DFT results

Q: What does PET-MAD-S 1.6+D3(BJ) (machine-learned potential) give for CGe3Ru4 (space group R3, #146)?
A: The shear modulus (VRH average) is 81.49 GPa, the VRH Young's modulus is 213.9 GPa, the elastic tensor component C11 is 328.0 GPa, the elastic tensor component C12 is 141.6 GPa, the elastic tensor component C13 is 95.56 GPa and the elastic tensor component C33 is 386.1 GPa.

Q: What does PBE give for Hf2IPSi2 (space group P4mm, #99)?
A: The shear modulus (VRH average) is 44.82 GPa, the VRH Young's modulus is 105.3 GPa, the elastic tensor component C11 is 198.6 GPa, the elastic tensor component C12 is 46.12 GPa, the elastic tensor component C13 is 28.00 GPa and the elastic tensor component C33 is 37.71 GPa.

Task: estimate the PET-OMat-S (machine-learned potential) result for AsGa6P5 (space group C222, #21).
Answer: shear modulus (VRH average) 47.46 GPa, VRH Young's modulus 116.9 GPa, Poisson's ratio νH in the Hill approximation 0.232, empirical-model Hv 7.166 GPa, longitudinal wave velocity of the polycrystalline aggregate 5.684 km s⁻¹ and transverse wave speed cT in a polycrystalline solid 3.359 km s⁻¹

Q: What does rigid-ion Morse (force field) give for Sr2ZrSnO6 (space group P4/mmm)?
A: The shear modulus (VRH average) is 96.27 GPa, the VRH Young's modulus is 242.3 GPa, the elastic tensor component C11 is 289.3 GPa, the elastic tensor component C12 is 129.7 GPa, the elastic tensor component C13 is 79.88 GPa and the elastic tensor component C33 is 348.6 GPa.

Q: What does CHGNet 0.3.0+D3(BJ) (machine-learned potential) give for F4KMnRb (space group I4mm, #107)?
A: The shear modulus (VRH average) is 15.81 GPa, the VRH Young's modulus is 42.29 GPa, the elastic tensor component C11 is 86.95 GPa, the elastic tensor component C12 is 24.40 GPa, the elastic tensor component C13 is 24.46 GPa and the elastic tensor component C33 is 70.93 GPa.

Q: What does PET-OMAD-S (machine-learned potential) give for Ba3S4Te3Zr2 (space group I4mm, #107)?
A: The shear modulus (VRH average) is 16.64 GPa, the VRH Young's modulus is 43.55 GPa, the elastic tensor component C11 is 81.28 GPa, the elastic tensor component C12 is 10.68 GPa, the elastic tensor component C13 is 26.18 GPa and the elastic tensor component C33 is 53.83 GPa.

Task: estimate the SevenNet-l3i5+D3(BJ) (machine-learned potential) result for Al5As3P2 (space group R3m, #160).
Answer: shear modulus (VRH average) 34.51 GPa, VRH Young's modulus 91.21 GPa, elastic tensor component C11 143.2 GPa, elastic tensor component C12 64.73 GPa, elastic tensor component C13 51.14 GPa and elastic tensor component C33 146.2 GPa

Task: estimate the MACE-MPA-0 (machine-learned potential) result for AsB5N2P2 (space group Cm, #8).
Answer: shear modulus (VRH average) 107.3 GPa and VRH Young's modulus 270.1 GPa

Task: estimate the SevenNet-l3i5 (machine-learned potential) result for MgCdZn2O4 (space group P3m1).
Answer: shear modulus (VRH average) 34.43 GPa, VRH Young's modulus 93.85 GPa, elastic tensor component C11 157.5 GPa, elastic tensor component C12 89.82 GPa, elastic tensor component C13 86.42 GPa and elastic tensor component C33 189.7 GPa

Q: What does PET-MAD-S 1.6 (machine-learned potential) give for Cd3ZnS3Se (space group Pm)?
A: The shear modulus (VRH average) is 17.99 GPa, the VRH Young's modulus is 49.11 GPa, the Poisson's ratio νH in the Hill approximation is 0.365, the longitudinal wave velocity of the polycrystalline aggregate is 4.169 km s⁻¹, the transverse wave speed cT in a polycrystalline solid is 1.922 km s⁻¹ and the Debye temperature derived from elastic moduli is 221.6 K.

Q: What does PBE+D3 give for BInNP (space group P-6m2, #187) (remark: doubtful)?
A: The shear modulus (VRH average) is 25.81 GPa, the VRH Young's modulus is 68.26 GPa, the elastic tensor component C11 is 295.2 GPa, the elastic tensor component C12 is 171.5 GPa, the elastic tensor component C13 is 1.26 GPa and the elastic tensor component C33 is 23.20 GPa.

Task: estimate the SevenNet-l3i5 (machine-learned potential) result for MnFeCo6 (space group P4/mmm).
Answer: shear modulus (VRH average) 76.30 GPa, VRH Young's modulus 200.8 GPa, elastic tensor component C11 216.7 GPa, elastic tensor component C12 154.8 GPa, elastic tensor component C13 166.7 GPa and elastic tensor component C33 231.5 GPa

Q: What does PET-OMAD-S (machine-learned potential) give for Ag8CsLuSb4 (space group C2/m, #12)?
A: The shear modulus (VRH average) is 15.57 GPa and the VRH Young's modulus is 42.67 GPa.

Q: What does PET-MAD-S 1.6 (machine-learned potential) give for In7CCl12 (space group R-3)?
A: The shear modulus (VRH average) is 9.05 GPa, the VRH Young's modulus is 24.23 GPa, the elastic tensor component C11 is 36.37 GPa, the elastic tensor component C12 is 16.84 GPa, the elastic tensor component C13 is 18.57 GPa and the elastic tensor component C33 is 45.94 GPa.

Task: estimate the PBEsol result for O6PbSr2Zr (space group Fm-3m, #225).
Answer: shear modulus (VRH average) 71.08 GPa, VRH Young's modulus 183.4 GPa, elastic tensor component C11 280.7 GPa, elastic tensor component C12 78.16 GPa and elastic tensor component C44 55.91 GPa

Q: What does PET-MAD-S 1.6 (machine-learned potential) give for GeO8Si2Sn (space group C2/m, #12)?
A: The shear modulus (VRH average) is 157.3 GPa and the VRH Young's modulus is 392.6 GPa.

Q: What does PBE+U give for NiO (space group R-3m, #166)?
A: The shear modulus (VRH average) is 100.0 GPa, the VRH Young's modulus is 255.4 GPa, the elastic tensor component C11 is 328.3 GPa, the elastic tensor component C12 is 122.3 GPa, the elastic tensor component C13 is 128.5 GPa and the elastic tensor component C33 is 302.1 GPa.
Measurements on it find a shear modulus of 90.77 GPa (298 K, Voigt-Reuss-Hill average of measured pseudocubic elastic constants) and a Young's modulus of 231.9 GPa (single crystal, 298 K, Voigt-Reuss-Hill average of measured pseudocubic elastic constants).

Task: estimate the SevenNet-l3i5 (machine-learned potential) result for Al5NiPt4 (space group P3m1, #156).
Answer: shear modulus (VRH average) 19.29 GPa, VRH Young's modulus 55.24 GPa, elastic tensor component C11 132.7 GPa, elastic tensor component C12 128.1 GPa, elastic tensor component C13 125.1 GPa and elastic tensor component C33 250.4 GPa

Q: What does MACE-MPA-0+D3(BJ) (machine-learned potential) give for RbF (space group Fm-3m)?
A: The shear modulus (VRH average) is 13.52 GPa, the VRH Young's modulus is 34.55 GPa, the elastic tensor component C11 is 57.46 GPa, the elastic tensor component C12 is 10.14 GPa, the elastic tensor component C44 is 9.13 GPa and the Poisson's ratio νH in the Hill approximation is 0.278.
In the lab, RbF (Fm-3m) shows a shear modulus of 13 GPa (rocksalt), a Young's modulus of 33.35 GPa (NaCl structure, polycrystal, 298 K, Voigt-Reuss-Hill average of single-crystal constants, from single-crystal elastic constants), a C11 of 55.25 GPa (300 K), a C12 of 14.49 GPa (NaCl type, single crystal, 300 K), a C44 of 9.25 GPa (300 K) and a Poisson's ratio of 0.303 (rock salt, single crystal, 300 K, Hill average from single-crystal constants, ultrasonic pulse).

Q: What does PET-OMat-S (machine-learned potential) give for CaCdSSe (space group Pmm2)?
A: The shear modulus (VRH average) is 8.38 GPa, the VRH Young's modulus is 23.53 GPa, the Poisson's ratio νH in the Hill approximation is 0.404, the longitudinal wave velocity of the polycrystalline aggregate is 3.820 km s⁻¹, the transverse wave speed cT in a polycrystalline solid is 1.534 km s⁻¹ and the Debye temperature derived from elastic moduli is 165.1 K.

Q: What does EAM (force field) give for PdFe2 (space group C2/c)?
A: The shear modulus (VRH average) is 44.60 GPa, the VRH Young's modulus is 122.3 GPa, the Poisson's ratio νH in the Hill approximation is 0.371, the longitudinal wave velocity of the polycrystalline aggregate is 4.802 km s⁻¹, the transverse wave speed cT in a polycrystalline solid is 2.176 km s⁻¹ and the Debye temperature derived from elastic moduli is 312.1 K.

Q: What does GFN1-xTB (tight binding) give for Ru (space group Fm-3m, #225)?
A: The shear modulus (VRH average) is 149.5 GPa, the VRH Young's modulus is 363.4 GPa, the elastic tensor component C11 is 343.6 GPa, the elastic tensor component C12 is 147.4 GPa, the elastic tensor component C44 is 198.2 GPa and the Poisson's ratio νH in the Hill approximation is 0.215.
In the lab, Ru (P63/mmc) shows a shear modulus of 172.6 GPa. In the lab, Ru (hcp, P63/mmc) shows a Young's modulus of 432 GPa and a Poisson's ratio of 0.251.

Q: What does PET-OMat-S (machine-learned potential) give for N2TiZr (space group P4/mmm, #123)?
A: The shear modulus (VRH average) is 134.7 GPa, the VRH Young's modulus is 343.5 GPa, the elastic tensor component C11 is 425.9 GPa, the elastic tensor component C12 is 202.5 GPa, the elastic tensor component C13 is 133.1 GPa and the elastic tensor component C33 is 503.6 GPa.

Task: estimate the PET-OMat-S (machine-learned potential) result for CoRuSi6V (space group P3m1, #156).
Answer: shear modulus (VRH average) 49.45 GPa, VRH Young's modulus 133.0 GPa, elastic tensor component C11 176.5 GPa, elastic tensor component C12 127.0 GPa, elastic tensor component C13 104.7 GPa and elastic tensor component C33 269.4 GPa

Task: estimate the PET-MAD-S 1.6 (machine-learned potential) result for AsPSnZn (space group I212121, #24).
Answer: shear modulus (VRH average) 35.61 GPa and VRH Young's modulus 89.65 GPa

Task: estimate the PBE result for BN (space group F-43m).
Answer: shear modulus (VRH average) 383.2 GPa, VRH Young's modulus 856.6 GPa, elastic tensor component C11 780.1 GPa, elastic tensor component C12 170.2 GPa and elastic tensor component C44 446.5 GPa
As measured, it has a shear modulus of 410 GPa (zincblende, ceramic, resonance ultrasound spectroscopy with micromechanics correction), a Young's modulus of 860 GPa (cubic), a C11 of 820 GPa, a C12 of 190 GPa (cubic (c-BN)) and a C44 of 480 GPa (cubic).

Q: What does SevenNet-0 (machine-learned potential) give for BiLi2NbO6 (space group R-3, #148)?
A: The shear modulus (VRH average) is 58.00 GPa, the VRH Young's modulus is 144.1 GPa, the elastic tensor component C11 is 172.0 GPa, the elastic tensor component C12 is 47.63 GPa, the elastic tensor component C13 is 60.35 GPa and the elastic tensor component C33 is 158.6 GPa.

Q: What does SevenNet-0 (machine-learned potential) give for AgAuK4PSb (space group Cm, #8)?
A: The shear modulus (VRH average) is 7.42 GPa and the VRH Young's modulus is 19.42 GPa.

Q: What does PET-MAD-S 1.6 (machine-learned potential) give for cubic spinel CdIn2O4 (lattice fixed to that of ZnIn2O4)?
A: The shear modulus (VRH average) is 28.34 GPa, the VRH Young's modulus is 81.50 GPa, the elastic tensor component C11 is 232.8 GPa, the elastic tensor component C12 is 212.7 GPa, the elastic tensor component C44 is 54.84 GPa and the Poisson's ratio νH in the Hill approximation is 0.438.

Q: What does PET-MAD-S 1.6 (machine-learned potential) give for WMoO4 (space group P21/c)?
A: The shear modulus (VRH average) is 145.4 GPa, the VRH Young's modulus is 370.5 GPa, the Poisson's ratio νH in the Hill approximation is 0.274, the longitudinal wave velocity of the polycrystalline aggregate is 7.343 km s⁻¹, the transverse wave speed cT in a polycrystalline solid is 4.096 km s⁻¹ and the Debye temperature derived from elastic moduli is 610.9 K.

Task: estimate the SevenNet-l3i5 (machine-learned potential) result for C3TaVW (space group P3m1, #156).
Answer: shear modulus (VRH average) 114.1 GPa, VRH Young's modulus 303.9 GPa, elastic tensor component C11 450.1 GPa, elastic tensor component C12 219.9 GPa, elastic tensor component C13 242.4 GPa and elastic tensor component C33 395.4 GPa

Task: estimate the MACE-MPA-0+D3(BJ) (machine-learned potential) result for GeSSe (space group P3m1, #156).
Answer: shear modulus (VRH average) 18.82 GPa, VRH Young's modulus 49.35 GPa, elastic tensor component C11 127.4 GPa, elastic tensor component C12 53.95 GPa, elastic tensor component C13 13.73 GPa and elastic tensor component C33 44.83 GPa